Simulation summary

Experimentally, unstrained NbTe2 (C2/m) has a band gap of 0 eV (a metal, no gap).
Q: What does SCAN give for 1T-niobium ditelluride in P-3m1 ((0001) in-plane biaxial strain of -1.5%)?
A: The calculated energy band gap is 0.0 eV.

Task: estimate the revPBE result for α-sodium aluminate.
Answer: calculated energy band gap 5.1 eV

Experimentally, MoTe2 (P63/mmc) has a band gap of 0.85 eV (ionic gate spectroscopy).
Q: What does HSE06@PBE give for 2H-molybdenum ditelluride ((0001) in-plane biaxial strain of +1%)?
A: The calculated energy band gap is 1.0 eV.

Task: estimate the DFT (PBE) result for GeSi4C4Sn in Imm2 ((001) in-plane biaxial strain of +3%).
Answer: calculated energy band gap 0.0 eV

Experimentally, MgZnO2 (alloy, P63mc) has a band gap of 4.5 eV (film).
Task: estimate the HSE06@PBE result for MgZnO2 in Pmn2_1 ((001) in-plane biaxial strain of +0.8%).
Answer: calculated energy band gap 3.5 eV

Task: estimate the DFT (PBEsol) result for CoIrNi2Si8 in R-3m (+2% strain applied along the [0001] axis).
Answer: calculated energy band gap 0.0 eV

Q: What does DFT (PBEsol) give for Sc2PCl in Fmmm (pressurized to 3 GPa)?
A: The calculated energy band gap is 0.0 eV.

Task: estimate the GW (G0W0 from PBE) result for K2HgO2 in I4/mmm.
Answer: calculated energy band gap 4.0 eV

Task: estimate the HSE06@PBE result for Cd3SeTe2 in P3m1 (-1% strain applied along the [0001] axis).
Answer: calculated energy band gap 1.0 eV

Task: estimate the mBJ result for Al6PAs4Sb in R3.
Answer: calculated energy band gap 2.2 eV

Task: estimate the DFT (r2SCAN) result for TaNb4P5 in P-6m2 (+1% biaxial strain in the (0001) plane).
Answer: calculated energy band gap 0.0 eV

Task: estimate the WC result for ZrVC2 in R-3m (on the lattice of TiVC2).
Answer: calculated energy band gap 0.0 eV

Q: What does LAK give for Pb2MgIrO6 in Fm-3m?
A: The calculated energy band gap is 0.0 eV.

Task: estimate the HSEsol result for BaSrRuPbO6 in I-4.
Answer: calculated energy band gap 0.0 eV

Q: What does DFT-LDA give for CaTi2SnO6 in Fm-3m?
A: The calculated energy band gap is 1.4 eV.

Q: What does GFN1-xTB (tight binding) give for NbSSe in P63mc (at 1 GPa)?
A: The calculated energy band gap is 0.0 eV.

Task: estimate the DFT-LDA result for Mg2ZnO3 in I4/mmm ((001) in-plane biaxial strain of +1.6%).
Answer: calculated energy band gap 2.4 eV

Q: What does hybrid DFT (HSE06) give for an ultrathin sheet of Mo2Se2STe?
A: The calculated energy band gap is 1.9 eV.

In experiments on HgS (hexagonal, P3121), the band gap is 2.0 eV (300 K).
Q: What does DFT-LDA give for wurtzite mercury sulfide in P6_3mc (input structure: wurtzite (B4))?
A: The calculated energy band gap is 0.0 eV.

Task: estimate the DFT (PBE) result for Ga7P4Sb3 in Cm (Cm chemical order, 57% hetero-pairs).
Answer: calculated energy band gap 0.2 eV

Task: estimate the AM05 result for Sc2InGaS6 in P-3m1.
Answer: calculated energy band gap 0.5 eV

Q: What does PBE0@PBE give for AlBNP in P-6m2 (+1% uniaxial strain along [11-20])?
A: The calculated energy band gap is 1.0 eV.

Task: estimate the DFT-LDA result for TiVO4 in P21/c (-0.5% biaxial strain in the (001) plane).
Answer: calculated energy band gap 0.0 eV

In the lab, Mo0.5W0.5Se2 (monolayer, P63/mmc) shows an optical gap of 1.65 eV (monolayer, 12 K, photoluminescence).
Task: estimate the HSE06@PBE result for WMoSe4 in P-3m1.
Answer: calculated energy band gap 1.3 eV